DFT results

theta-Al2O3 (C2/m), +1.5% biaxial strain in the (001) plane by DFT-PBE => volume per atom 9.9 Å3/atom [observed: unstrained Al2O3 (C2/m): volume 9.37 Å³/atom (diffraction)]
ordered W$_{0.75}$Mo$_{0.25}$O$_3$ (Pmm2, #25), -0.8% (001) biaxial strain by DFT (r2SCAN) => volume per atom 13.9 Å3/atom
ordered Ba$_{0.5}$Ca$_{0.5}$TiO$_3$ (P4/mmm, #123), -2.4% (110) biaxial strain by SevenNet-l3i5+D3(BJ) (machine-learned potential) => volume per atom 11.8 Å3/atom
ordered Hf$_{0.25}$Zr$_{0.75}$O$_2$ (P$\bar{4}$2m, #111), +1% (001) biaxial strain by DFT-PBEsol => volume per atom 11.2 Å3/atom
ordered InSe$_{0.25}$S$_{0.75}$ (P3m1, #156) by MACE-MPA-0+D3(BJ) (machine-learned potential) => volume per atom 28.0 Å3/atom
Sr2PbSnO6 (P4/mmm), at 2.5 GPa by MACE-MPA-0 (machine-learned potential) => volume per atom 14.6 Å3/atom
O$_5$TaV (P2$_1$/m, #11), +3.6% (001) biaxial strain by PBE+D3(BJ) => volume per atom 12.6 Å3/atom [observed: unstrained O5TaV (Pnma): volume 16.19 Å³/atom (diffraction)]
NbO$_6$Pb$_2$W (P4/mmm, #123), P = 8 GPa by DFT (LDA) => volume per atom 12.3 Å3/atom
B$_6$Ni$_{21}$Pb$_2$ (Fm$\bar{3}$m, #225) by DFT-PBE => volume per atom 10.4 Å3/atom
Mg$_2$N$_2$Sr (P$\bar{3}$m1, #164), -2.4% (0001) biaxial strain by DFT-PBE => volume per atom 14.2 Å3/atom
ordered HfSnS$_{3.5}$Se$_{0.5}$ (Cm, #8), +1% axial strain in the [001] direction by SevenNet-l3i5 (machine-learned potential) => volume per atom 24.6 Å3/atom
O$_4$TaTi (P$\bar{4}$m2, #115) by CHGNet 0.3.0 (machine-learned potential) => volume per atom 10.7 Å3/atom
CuLi$_2$N (P3m1, #156), +1.5% axial strain in the [11$\bar{2}$0] direction by DFT-PBE => volume per atom 11.4 Å3/atom
Na2Pt (P63/mmc), +0.5% biaxial strain in the (10-10) plane by DFT-PBE => volume per atom 21.7 Å3/atom
AuInNiSn (P3m1, #156) by DFT-PBEsol => volume per atom 19.2 Å3/atom
Cs$_2$F$_6$Pd (Fm$\bar{3}$m, #225), +1% axial strain in the [111] direction by DFT-PBEsol => volume per atom 20.0 Å3/atom [observed: unstrained Cs2F6Pd (Fm-3m): volume 20.25 Å³/atom (diffraction)]
BeCdSeTe (P3m1, #156) by DFT-PBEsol => volume per atom 25.0 Å3/atom
Al$_2$Ti (Cmmm, #65) by EAM (force field) => volume per atom 16.6 Å3/atom [observed: volume 16.09 Å³/atom (diffraction)]
ordered Si$_{0.5}$Ge$_{0.5}$ (P3m1, #156) by PET-OMAD-S (machine-learned potential) => volume per atom 21.2 Å3/atom
Cu (Fm-3m), +0.8% uniaxial strain along [111] by DFT-PBE => volume per atom 11.9 Å3/atom [observed: unstrained Cu (Fm-3m): volume 11.81 Å³/atom (diffraction)]
face-centered cubic Pt by DFT-PBE => volume per atom 15.6 Å3/atom [observed: volume 15.09 Å³/atom (diffraction)]
SnGeO4 (Cmmm) by vdW-DF-cx => volume per atom 11.2 Å3/atom
tetragonal O$_3$SnSr, +0.75% axial strain in the [001] direction by rigid-ion Morse (force field) => volume per atom 13.4 Å3/atom [observed: unstrained O3SnSr (Pnma): volume 13.13 Å³/atom (diffraction)]
TaNb3Se8 (P2/m), +1.5% biaxial strain in the (100) plane by SevenNet-l3i5 (machine-learned potential) => volume per atom 22.8 Å3/atom